Simulation summary

Q: What does MACE-MPA-0 (machine-learned potential) give for ordered AlAs0.5Sb0.5 [R3m, #160] (-4.5% [0001] uniaxial strain)?
A: The E_strained − E_unstrained is 16.41 meV atom⁻¹ and the applied uniaxial stress (σ > 0 for tension) is -4.409 GPa.

Q: What does vdW-DF-cx give for HfTa3C4 [Pm-3m] (at 7.5 GPa) (remark: without LO-TO splitting)?
A: The maximum zone-center phonon frequency (no LO-TO splitting) is 678 cm-1.

Task: estimate the MACE-MPA-0 (machine-learned potential) result for Mg5HgO6 [Cmmm, #65].
Answer: modulus of rigidity (Hill average) 75.92 GPa, Hill Young's modulus EH 192.4 GPa, ν (Hill average) 0.267, longitudinal acoustic velocity (polycrystalline average) 6.648 km/s, transverse wave speed cT in a polycrystalline solid 3.748 km/s and elastic Debye temperature θD 563.3 K

Q: What does SCAN give for Pt2Pd2GeSi [Pmmm, #47]?
A: The enthalpy of formation is -0.67 eV per atom.

Task: estimate the PBEsol result for Sn4Ge7Si [P3m1, #156].
Answer: enthalpy of formation 0.07 eV per atom

Task: estimate the RPBE result for Li6NBi [P-6m2, #187].
Answer: electronic density of states near the Fermi level (within about 0.2 eV) 0.034 states/eV per atom

Q: What does LDA give for CdI2-type HfSe2?
A: The modulus of rigidity (Hill average) is 33.40 GPa, the Hill Young's modulus EH is 81.04 GPa, the c11 is 132.0 GPa, the c12 is 28.46 GPa, the c13 is 15.75 GPa and the c33 is 66.47 GPa.

Q: What does PBEsol give for BaCaZr2O6 [P4/mmm, #123] (at the lattice parameters of SrCaZr2O6)?
A: The electron effective mass m* is 0.48 m_0.

Task: estimate the PBEsol result for Na2Sb4O11 [R-3c] (+2% biaxial strain in the (10-10) plane).
Answer: E_strained − E_unstrained 6.483 meV atom⁻¹ and mean in-plane stress (negative in compression) 4.326 GPa

Q: What does PBE give for BaMnPb2 [I4/mmm, #139] (remark: not the ground state)?
A: The magnetic moment is 0.94 μ_B/atom.

Experiment gives SnO2 (rutile, P42/mnm) a band gap of 3.8 eV (powder, UV-vis-NIR diffuse reflectance).
Q: What does PBE give for SnO2 [C2221]?
A: The theoretical Eg is 2.03 eV.

Q: What does r²SCAN give for C15 MgZn2 ((001)-plane biaxial strain: -3%, cell clamped out of plane) (remark: doubtful)?
A: The E_strained − E_unstrained is 19.63 meV atom⁻¹.